We ran revTPSS on sodium lanthanum titanate (P4/mmm, no. 123) (-0.8% axial strain in the [110] direction) and found that its calculated band gap is 2.1 eV.
When Cs1 La1 Se1 Te1 (R3m, no. 160) is calculated with r²SCAN, the volume is 40 Å³ per atom.
We ran r²SCAN+D3(BJ) on ordered SnS₁.₅Te₀.₂₅Se₀.₂₅ (Pm, no. 6) and found that its calculated band gap is 0.0 eV.
As measured, AgInTe2 (I-42d) at ambient pressure has a band gap of 0.95 eV (photoconductivity). When AgInTe2 (I-42d) (at 3 GPa) is calculated with HSE, the calculated band gap is 1.1 eV.
When Mo4N3 (C2/m) is calculated with r²SCAN, the mean distance from the Mo site to its first shell of neighbours is 2.183 Å.
We ran MACE-MPA-0 (machine-learned potential) on Co2AgAl (P4/mmm) and found that its elastic constant C44 is 109.9 GPa, its Poisson's ratio (Hill average) is 0.321, its longitudinal speed of sound in a polycrystal is 5.142 km/s, its transverse speed of sound in a polycrystal is 2.638 km/s and its elastic Debye temperature is 371.9 K.
We ran GGA-PBEsol on TiP-type HfAs (P6₃/mmc, no. 194) ((0001) in-plane biaxial strain of +3%, no out-of-plane cell relaxation) and found that its density of states within about 0.2 eV of the Fermi level is 0.314 states/eV per atom, its energy relative to the unstrained cell is 28.90 meV/atom and its mean in-plane stress, positive in tension is 7.617 GPa.
We ran GGA-PBEsol on the Ta-Fe-Co-Sn compound Ta₃FeCo₇Sn (R3m, no. 160) (under an applied pressure of 6 GPa) and found that its density of states within about 0.4 eV of the Fermi level is 1.240 states/eV per atom, its spin polarisation near the Fermi level is -20.31 % and its largest spin moment on one atom is 1.489 μB.
We ran LDA on S1 Se1 Sn1 (Ima2, no. 46) (71% unlike-species pairs, Ima2 ordering) and found that its volume is 29 Å³ per atom.
When IrRu4Ag (P3m1) is calculated with GGA-PBEsol, the bulk modulus is 283 GPa.
We ran r²SCAN+rVV10 on As1 O8 Sb1 Sc2 (Cmmm, no. 65) and found that its hole mass (harmonic mean over directions) is 1.788 m_e.
When C1 Hf6 Sb1 (R3̄, no. 148) is calculated with MACE-MPA-0 (machine-learned potential), the energy of formation is -0.4 eV per atom.
We ran GGA-PBEsol on Zn3PrBi2 (P-3m1) (+2.4% biaxial strain in the (0001) plane) and found that its strain normal to the (0001) plane is -1.627 %.
We ran GGA-PBEsol on the Sc-Co-In compound Sc₃CoIn (P6₃/mmc, no. 194) and found that its energy of formation is -0.4 eV per atom.
When La2Ni2SnSiAs2 (P4mm) is calculated with PET-OMat-S (machine-learned potential) (remark: without LO-TO splitting), the top optical phonon is 363 cm⁻¹.
When the Fe-Ni compound Fe₃Ni (R3̄m, no. 166) is calculated with GGA-PBEsol, the transverse speed of sound in a polycrystal is 3.059 km/s and the elastic Debye temperature is 458.2 K.